DFT results

rhombohedral Sb2Se2Te [No. 160], ultrathin sheet, layer number N = 1 | HSE06@PBE | calculated minimum vertical band gap 1.290 eV
alpha-GeSe, ultrathin sheet, number of layers: 3 | DFT (LDA) | conduction band minimum below the vacuum level 4.09 eV [measured: GeSe (Pnma): electron affinity 4.27 eV (ionisation energy less the band gap)]
monoclinic BaNi2As2 [No. 12], (001) slab, 11.9 Å thin film | DFT-PBEsol | density of states within about 0.2 eV of the Fermi energy 0.683 states/eV per atom
Sc3In2N5 [Immm] | PET-OMAD-S (machine-learned potential) | B0 189 GPa
monoclinic Sc2InAlN4 [No. 12] | DFT-PBE | closest atom–atom distance 2.152 angstrom
Ca4TeSe3 [Pm-3m] | DFT (LDA) | ΘD (elastic) 324.8 K
tetragonal CaMnSi [No. 129] | DFT-PBEsol | a 3.892 angstrom | c 7.574 angstrom | volumetric mass density 3.563 g/cc | mean nearest-neighbour distance 2.568 angstrom | closest atom–atom distance 2.364 angstrom [measured: a = 4.172, c = 7.121 Å (powder, neutron diffraction at low temperature)]
tetragonal WSi2, (110) slab, 6.8 Å thin film | r2SCAN+SOC | work function Φ 4.32 eV [measured: WSi2 (I4/mmm): work function 4.7 eV (300 K)]
rhombohedral CdZnTe2 [No. 160], Sb_Cd, 1 out of 7 | DFT-PBE (remark: doubtful) | substitution energy 2.26 eV
CaBGeP [P4/nmm], (100) surface, 8.0 Å film | DFT-PBEsol | surface energy σ 0.73 J/m2
orthorhombic Ta3MoWC5 [No. 44] | PW91 (remark: doubtful: it includes the strain energy of another functional's geometry) | alloy formation enthalpy from the Immm parent compounds Ta3Mo2C5 and Ta3W2C5 -1.303 meV/atom
cubic CsTlSnCl6 [No. 216] | HSE06@PBE | calculated energy band gap 3.83 eV